1. GaVO3 (space group R3c): PBE density 5.48 g/cc, E_hull (compound itself excluded from the hull) 92 meV per atom, crystal binding energy relative to isolated atoms 5.43 eV atom⁻¹, density of states at the Fermi level 0.53 per eV per atom
2. Ba2PdO2Br2 (space group I4/mmm): PBE magnetization M 0.00 Bohr magnetons per atom
3. Pd6CuAl (space group P4/mmm): r2SCAN formation energy -0.34 eV atom⁻¹
4. fluorite CaF2: diffusion Monte Carlo on cohesion (with LDA's fixed nodes, against r2SCAN+rVV10) diffusion Monte Carlo correction to the cohesive energy -0.19 eV atom⁻¹
5. rhombohedral LaCoO3 (space group R3m): r2SCAN+U calculated bandgap 0.00 eV; vs measured: LaCoO3 (rhombohedral distorted perovskite, R-3c): band gap = 0.6 eV
6. potassium dawsonite (KAl(CO3)(OH)2): r2SCAN+rVV10 formation energy -2.03 eV atom⁻¹
7. gray Se: r2SCAN+D3 formation energy 0.00 eV atom⁻¹; vs measured: Se (amorphous, vitreous): formation enthalpy = 5 kJ/mol, or 0.0518 eV/atom (298 K, relative to gray Se)
8. ZrNb2N (space group P4/nmm): r2SCAN V/N 15.4 Å³ per atom
9. SrCu2P4 (space group Fddd): r2SCAN density 4.44 g/cc, crystal binding energy relative to isolated atoms 3.85 eV atom⁻¹, density of states at the Fermi level 0.123 per eV per atom
10. orthorhombic K4CaEuTe4 (space group I222): PBE maximum local magnetic moment 6.86 Bohr magnetons, μ0M 0.18 T, ferromagnetic stabilization energy relative to the lowest competing magnetic order 0.0 meV per magnetic atom
11. Tl2Nb2O7 (space group Imma): HSE06 calculated bandgap 0.74 eV
12. hexagonal Ti4TaP5 (space group P-6m2): r2SCAN formation energy -1.25 eV atom⁻¹
13. Mg2ZrBr6 (space group P3m1): DD-r2SCANH with spin-orbit coupling calculated bandgap 1.97 eV
14. MoO3 (space group P21/m): r2SCAN+rVV10 density 4.40 g/cc, E_hull (compound itself excluded from the hull) 66 meV per atom, crystal binding energy relative to isolated atoms 5.67 eV atom⁻¹, density of states at the Fermi level 0.11 per eV per atom; vs measured: MoO3 (orthorhombic, Pnma): density = 4.69 g/cm³, cohesive energy = 2136 kJ/mol (atomization energy at 0 K)
15. monoclinic In2SnTe4 (space group C2/c): r2SCAN+rVV10 magnetization M 0.00 Bohr magnetons per atom
16. rhombohedral EuSi(PO4)2 (space group R-3): r2SCAN density 4.61 g/cc, E_hull (compound itself excluded from the hull) 65 meV per atom, crystal binding energy relative to isolated atoms 5.78 eV atom⁻¹